Simulation summary

DFT (r2SCAN) predicts that margarosanite (Ca2PbSi3O9) (T/K = 600) has a phonon thermal conductivity in the a direction inside one 100 nm grain of 1.2 W m-1 K-1, a b-axis lattice thermal conductivity of a single 100 nm grain of 1.2 W m-1 K-1 and a c-axis lattice thermal conductivity of a single 100 nm grain of 1.0 W m-1 K-1.
r²SCAN + SOC gives MgScRhO4 (Imma) a Seebeck coefficient S of the undoped material at 900 K of -468 uV/K.
r²SCAN+rVV10 predicts that MgCd4S5 (#82) has a volume per atom of 24.5 Å^3/atom.
DFT (r2SCAN) predicts that Ba5Nb4O15 (P-3m1) has a temperature coefficient of the band gap at room temperature of -0.53 meV/K, a ΔEg(ZPR) of -527 meV, a band-gap renormalisation ΔEg at room temperature of -599 meV, a change in band gap from 0 to 300 K of -72 meV and a mean ε∞ of 4.60.
DFT (r2SCAN) gives SrCu2O4 (I41/a) (remark: without LO-TO splitting) a top zone-centre optical mode of 678 cm^-1.
DFT (r2SCAN) gives Cr3Si-type Nb3Sb a plasma energy ħω_p of 2.4 eV, a root-mean-square Fermi velocity of 0.36 ×10⁶ m/s, a D(EF) including both spins of 0.31 per eV per atom, a dimensionless electron–phonon coupling (EPC) strength λ of 0.35, a transport electron-phonon coupling constant of 0.35 and a phonon energy at which the cumulative transport electron-phonon coupling reaches half its total of 21 meV. As measured, it has an electron–phonon coupling constant of 0.3 (polycrystal, by McMillan's formula, McMillan equation).
r²SCAN+U predicts that Ba3MnSb2O9 (#164) has a one-dimensional r.m.s. amplitude of vibration of barium atoms at 298 K of 0.075 Å, a one-dimensional r.m.s. amplitude of vibration of manganese atoms at 298 K of 0.069 Å, a one-dimensional r.m.s. amplitude of vibration of antimony atoms at 298 K of 0.052 Å and a one-dimensional r.m.s. amplitude of vibration of oxygen atoms at 298 K of 0.090 Å.
r²SCAN + SOC gives holes in Ag2GeSiTe4 (Fmm2) (remark: The undoped crystal's own electrons and holes change the coefficient by 10 μV/K or more up to 10¹⁸ per cm³ at 300 K, up to 10¹⁹ at 600 K and up to 10²⁰ at 900 K, and the second set's often at heavier doping and lower temperature too. Those values, of which some even have their sign reversed, hang on the gap, and on giving electrons and holes the same relaxation time. r2SCAN usually makes a gap too narrow. HSE06 gives these bands a gap of 0.41 eV) a maximum PF/τ at room temperature with a Seebeck coefficient of at least 100 μV/K in magnitude of 5.4 ×10¹⁰ W/(m K² s) and a maximum PF/τ at 600 K with a Seebeck coefficient of at least 100 μV/K in magnitude of 28 ×10¹⁰ W/(m K² s).